Formula  Symmetry  experimental value  Functional  Volume [Å³ per atom]
La2Rh2Sn  #127  -  r²SCAN  23
Cs4CrSe4  #137  -  r2SCAN+rVV10  40
KLiZrS3  #63  -  HSE06  22
Cu2Al2Te3S  #5  -  r2SCAN+rVV10  25
Li5IrZn2  #55  -  r²SCAN  14
cubic MnZrF6  Fm-3m  -  r²SCAN  17
Co2P5O16  #13  -  r2SCAN+U  13
CdZr(PO4)2  #12  -  HSE06  13
CaSb2Te4  #166  -  HSEsol  32
FeAs2O6  P-31m  -  r2SCAN+U  10
Ho5Ni19P12  #189  -  r²SCAN  13
Cu6MoO8  #148  -  r2SCAN+U+rVV10  11
ZnAl2GeN4  #121  -  r2SCAN+rVV10  11
NiZr2N2  #139  -  r²SCAN  12
Y2TiWO8  #5  -  r²SCAN  12
InGaAl2O6  C2/c  -  r²SCAN  12
Rh2O3  R-3c  -  r²SCAN  11
CrBrCl2  #12  -  r2SCAN+rVV10  24
HoMnSn2  Pbam  -  r²SCAN  23
Al2GeO5  #63  -  r²SCAN  10
Nb4FeP  #97  -  r²SCAN  16
PbTi2O6  #12  -  r²SCAN  12
AlGeS  R-3m  -  r²SCAN  23
NaMgAs  P4/nmm  volume = 23.26 Å³/atom (diffraction)  r²SCAN  23
Sr2CuTeO6  #87  volume = 12.49 Å³/atom (diffraction)  r2SCAN+U+rVV10  12
NbSi  Pnma  -  r²SCAN  15
RhSbTe  #198  -  r2SCAN+D4  22
LiNi3AlO5  Cm  -  r2SCAN+U  9
LaPd5Sb  R-3  -  r2SCAN+rVV10  18
Cs2MgF4  #139  -  r²SCAN  18
PtTe5  #10  -  r²SCAN  30
CsCl-type RuAl  -  volume = 13.39 Å³/atom (diffraction)  r²SCAN  13